Computed values

compound	symmetry	expt.	functional	volume [Å³ per atom]
rock salt GdN	-	volume 15.62 Å³/atom (diffraction)	DFT-r2SCAN	15.4
Bi₄TeI	P-3m1, trigonal	-	r2SCAN+rVV10	37.2
La₂PbSb₃Se₂	C2/m, monoclinic	-	r2SCAN+rVV10	29.3
Mn₅CuSb₃	P4/nmm, tetragonal	-	DFT-r2SCAN	18.6
HfZrO₄	P2₁, monoclinic	-	DFT-r2SCAN	11.7
Al₁₂O₁₇	P6₃/mmc, hexagonal	-	DFT-r2SCAN	10.7
LiBaMgAlGeN4	I-4	-	DFT-r2SCAN	12.8
RbNaNi₂Rh₂AlSi₃	P4mm, tetragonal	-	r2SCAN+rVV10	18.1
RaSrTi2O6	Pm-3m	-	r2SCAN+rVV10	12.5
ZnSc5GaAl4O16	P21/m	-	DFT-r2SCAN	10.6
Li2MnTe2	R3m	-	DFT-r2SCAN	27.1
tetragonal rutile SnO₂	-	volume 11.92 Å³/atom (diffraction)	DFT-HSE06	12.0
KLiBaGeO4	I-4	-	DFT-HSE06	14.8
GeAs	R3m, rhombohedral	-	rev-vdW-DF2	24.4
Mn₃Fe₃SiBP	P-6, hexagonal	-	DFT-r2SCAN	11.0
Ta4C3As2	P-3m1	-	DFT-r2SCAN	14.9
Sr₃Cu₂In₃	C2/m, monoclinic	-	DFT-r2SCAN	28.1
Sr₃TeS₂	P-3m1, trigonal	-	r2SCAN+rVV10	30.2
olivine-type LiScSiO₄	-	volume 10.70 Å³/atom (diffraction)	DFT-HSE06	10.7
BaLaO	P4/nmm, tetragonal	-	DFT-r2SCAN	39.0
SiO2	C2/m	volume 19.52 Å³/atom (340 K, diffraction)	DFT-r2SCAN	19.8
CuMg11Ni12O24	Cm	-	r2SCAN+U	9.2
MgTi3V2Si2O16	C2/m	-	DFT-PBEsol	11.5
ZrIrAl	P-62m, hexagonal	-	DFT-HSE06	17.2
ScHf₆N₈	Fm-3m, cubic	-	r2SCAN+rVV10	11.9
As₄S₃	P2₁3, cubic	As4S3 (Pnma): volume 26.08 Å³/atom (diffraction)	r2SCAN+rVV10	27.1
WMn₂B₄	Immm, orthorhombic	-	DFT-r2SCAN	8.5
GaGeTe	R-3m, rhombohedral	-	r2SCAN+rVV10	27.7
Mo₈Re₄CdSb₂	I4/mmm, tetragonal	-	DFT-r2SCAN	17.9
Sr₄Bi₆O₁₉	I23, cubic	-	DFT-r2SCAN	15.8
4Hb-TaS₂	-	TaS2 (Fmm2): volume 35.06 Å³/atom (diffraction)	r2SCAN+rVV10	19.3
SrCo7F16	Fm-3m	-	r2SCAN+U	11.0